compound & space group & system & functional & remark & result & measured \\
\hline
ordered Hf0.75Zr0.25O2 & Pmm2 & -1% uniaxial strain along [001] & PBEsol & - & computed bandgap energy 4.25 eV & - \\
W3Ag & Cmmm & at 3 GPa & PBEsol & - & a 3.177 Å; b 4.367 Å; lattice parameter c 9.070 Å; ρ 17.40 g/cm^3; average nearest-neighbor distance 2.700 Å; shortest center-to-vertex distance in the W coordination polyhedron 2.700 Å & - \\
vanadium(IV) oxide(R) & - & -3.6% uniaxial strain along [001] & LDA & - & net magnetization 0.00 μ_B/atom & - \\
CsCl-type LiHg & Pm-3m & - & r²SCAN & - & computed bandgap energy 0.00 eV & - \\
ordered PbZr0.5Hf0.5O3 & Fm-3m & - & SevenNet-0 (machine-learned potential) & - & mean atomic volume 14.6 Å3/atom & - \\
Ba2AlTaO6 (barium aluminum tantalate) & P4/mmm & - & PBE & - & a 4.041 Å; lattice parameter c 8.133 Å; ρ 7.234 g/cm^3; average nearest-neighbor distance 2.153 Å & - \\
NaS (disodium disulfide) & P63/mmc & started as NiAs type & PBE+D3(BJ) & - & DOS near E_F (about ±0.2 eV) 0.764 states/eV per atom; Fermi-surface average of v_F 4.095 10⁵ m/s & - \\
Sb (elemental antimony) & P63/mmc & - & LDA & doubtful: it includes the strain energy of another functional's geometry & structural energy difference relative to the Pm-3m form 105.7 meV/atom & - \\
La1 Pt5 & P6/mmm & - & PET-OMat-S (machine-learned potential) & - & enthalpy of formation -0.79 eV atom⁻¹ & - \\
2H-tungsten disulphide & - & - & optB88-vdW & - & elastic modulus C13 11.80 GPa; elastic modulus C33 53.36 GPa; elastic modulus C44 13.99 GPa; Poisson's ratio from the Hill-averaged bulk and shear moduli 0.230 & - \\
trigonal dilithium hexafluorozirconate & - & +0.5% biaxial strain in the (0001) plane & PBEsol & - & lowest zone-center optical phonon frequency (negative if imaginary) 161.1 cm-1; average ε_∞ 2.359; polarization-averaged long-wavelength refractive index 1.536; signed birefringence (n_ε − n_ω) 0.009 & - \\
C1 Mo3 N3 Ti1 & P3m1 & - & LDA & - & mean atomic volume 9.7 Å3/atom & - \\
La1 Sc2 & Fd-3m & - & PET-OMAD-S (machine-learned potential) & - & mean atomic volume 29.3 Å3/atom & - \\
ordered CdS0.75Se0.25 & P-43m & +2% uniaxial strain along [110] & PET-OMAD-S (machine-learned potential) & - & mean atomic volume 25.7 Å3/atom & - \\
Al9 Co3 Sc1 & R32 & - & PBE & - & mean atomic volume 15.7 Å3/atom & - \\
Ni3Ag3Sn2 & Pm & +3% biaxial strain in the (001) plane, other dimensions held & PET-OMat-S (machine-learned potential) & - & ΔE vs. the undeformed cell 17.63 meV/atom; average in-plane stress (tensile positive) 5.167 GPa & - \\
MgGeO3 & Cm & +4.5% shear strain between [010] and [100] & PBE & - & ΔE vs. the undeformed cell 4.842 meV/atom; tangential stress 3.050 GPa & - \\
cubic mercuric telluride & F-43m & +1.6% uniaxial strain along [001] & revPBE+D3(BJ) & - & ΔE vs. the undeformed cell 0.427 meV/atom; tension-positive uniaxial stress 0.253 GPa & - \\
Mo1 S3 Se1 V1 & - & isolated sheet, on the lattice of WMoS3Se & PBEsol & doubtful & electron work function 5.89 eV & - \\
Bi1 La1 Re1 Sb1 & I4/mmm & - & MACE-MPA-0 (machine-learned potential) & - & enthalpy of formation -0.11 eV atom⁻¹ & - \\
Cr1 Nb1 Se4 & Cmmm & - & LDA & - & enthalpy of formation -0.47 eV atom⁻¹ & - \\
dhcp aluminium & - & +2% biaxial strain in the (0001) plane & MEAM (force field) & - & ΔE vs. the undeformed cell 5.217 meV/atom; average in-plane stress (tensile positive) 2.397 GPa & - \\
Ba2 H8 Pb1 Sn1 & P4mm & - & PET-OMat-S (machine-learned potential) & doubtful: it includes the strain energy of another functional's geometry & enthalpy of formation -0.13 eV atom⁻¹ & - \\
InSe & - & sheet, +1% uniaxial strain along a shortest lattice vector & rSCAN & - & computed lowest direct bandgap 2.393 eV & - \\
Cd1 Ga1 O8 Sc3 Zn1 & R3m & - & MACE-MPA-0 (machine-learned potential) & - & enthalpy of formation -2.70 eV atom⁻¹ & - \\
PbSi2C2Sn & P3m1 & - & LDA & - & DOS near E_F (about ±0.2 eV) 0.291 states/eV per atom & - \\
Au1 Fe1 O7 V2 & C2 & +0.5% biaxial strain in the (001) plane & PBE & - & d_max from V to its first coordination shell 1.806 Å; perpendicular strain ε_⊥ along the (001) normal -0.397 % & - \\
fluorite-type CoSi2 & Fm-3m & - & MACE-MPA-0 (machine-learned potential) & - & shear modulus (VRH average) 72.92 GPa; VRH Young's modulus 194.3 GPa; elastic modulus C11 240.9 GPa; elastic modulus C12 169.9 GPa; elastic modulus C44 117.6 GPa; Poisson's ratio from the Hill-averaged bulk and shear moduli 0.333 & Young's modulus 160 GPa, C11 225 GPa (single crystal, 298 K, ultrasonic), C12 138 GPa (single crystal, 298 K, ultrasonic), C44 84 GPa (single crystal, 298 K, ultrasonic) \\
Ag2 Ge1 Li1 & Fm-3m & - & PBEsol & - & elastic modulus C44 55.43 GPa; Poisson's ratio from the Hill-averaged bulk and shear moduli 0.349 & - \\
Ga3AlSb4 & Pmm2 & - & PBEsol & doubtful: the gap is so narrow that the bands may be inverted & electron effective mass 0.02 m0 & - \\
α-trisilicon tetranitride & - & -0.5% biaxial strain in the (11-20) plane & PBEsol & - & ΔE vs. the undeformed cell 0.768 meV/atom; average in-plane stress (tensile positive) -2.293 GPa & - \\
HfO2 (hafnium dioxide) & C2/m & - & PBEsol & - & mean atomic volume 14.3 Å3/atom & HfO2 (P21/c): volume 11.53 Å³/atom (diffraction) \\